rock-salt HfN by revPBE -> aggregate shear modulus 147 GPa, polycrystalline Young's modulus E 369 GPa, orientation-averaged Poisson's ratio 0.259, C11 547 GPa, C12 109 GPa, C13 109 GPa [expt.: shear modulus = 174 GPa (rock salt), Young's modulus = 464 GPa (NaCl type), Poisson's ratio = 0.28 (sound velocity), C11 = 679 GPa (295 K, neutron scattering), C12 = 119 GPa (rock salt)]
bismuthinite (Bi2S3) in Pnma by revTPSS -> aggregate shear modulus 20.5 GPa, polycrystalline Young's modulus E 50.9 GPa, orientation-averaged Poisson's ratio 0.241, C11 40.4 GPa, C12 20.9 GPa, C13 15.3 GPa [expt.: Young's modulus = 41.5 GPa]
face-centered cubic Pb by PBE+D3 -> aggregate shear modulus 12.9 GPa, polycrystalline Young's modulus E 35.3 GPa, orientation-averaged Poisson's ratio 0.370, C11 53.8 GPa, C12 40.9 GPa, C13 40.9 GPa [expt.: shear modulus = 5.4 GPa, Young's modulus = 16 GPa (thin rod), Poisson's ratio = 0.43 (approximate), C11 = 48.5 GPa (single crystal), C12 = 42.3 GPa (single crystal, 298 K, adiabatic)]
ZrSiS in P4/nmm by r2SCAN meta-GGA -> aggregate shear modulus 94.1 GPa, polycrystalline Young's modulus E 228 GPa, orientation-averaged Poisson's ratio 0.214, C11 274 GPa, C12 71.7 GPa, C13 80.5 GPa
B1 RbI by revTPSS -> aggregate shear modulus 4.76 GPa, polycrystalline Young's modulus E 12.1 GPa, orientation-averaged Poisson's ratio 0.275, C11 21.6 GPa, C12 2.7 GPa, C13 2.7 GPa [expt.: shear modulus = 5.03 GPa, Young's modulus = 13.04 GPa (NaCl structure, polycrystal, 298 K, Voigt-Reuss-Hill average of single-crystal constants, from single-crystal elastic constants), Poisson's ratio = 0.309 (298.15 K), C11 = 25.85 GPa (rock salt, single crystal), C12 = 3.6 GPa (NaCl structure, single crystal, 4.2 K, adiabatic)]
rock-salt YSb in Fm-3m by PBE0 -> aggregate shear modulus 41.5 GPa, polycrystalline Young's modulus E 102 GPa, orientation-averaged Poisson's ratio 0.234, C11 154 GPa, C12 19.4 GPa, C13 19.4 GPa
phenacite (Be2SiO4) by PBE0 -> aggregate shear modulus 104 GPa, polycrystalline Young's modulus E 264 GPa, orientation-averaged Poisson's ratio 0.269, C11 334 GPa, C12 140 GPa, C13 91.5 GPa [expt.: shear modulus = 98.9 GPa (phenacite, single crystal, 298 K, isotropic average), C11 = 341.9 GPa, C12 = 148 GPa, C13 = 136 GPa]
eulytine-type Bi4Ge3O12 by GGA-PBE -> aggregate shear modulus 39.3 GPa, polycrystalline Young's modulus E 91.7 GPa, orientation-averaged Poisson's ratio 0.168, C11 100 GPa, C12 18.8 GPa, C13 18.8 GPa [expt.: C11 = 115.8 GPa (single crystal, 298 K), C12 = 27 GPa (single crystal, 298 K)]